diamond-cubic Ge (Fd-3m) by DFT-PBEsol => ν_VRH 0.213, v_L (polycrystal) 5.008 km s⁻¹, polycrystalline shear wave velocity 3.026 km s⁻¹, elastic Debye temperature θ_D 351.2 K; vs measured: Poisson's ratio 0.27 (298 K), longitudinal speed of sound 5.41 km/s, transverse speed of sound 3.1 km/s (293 K), Debye temperature 374 K (compiled low-temperature limit)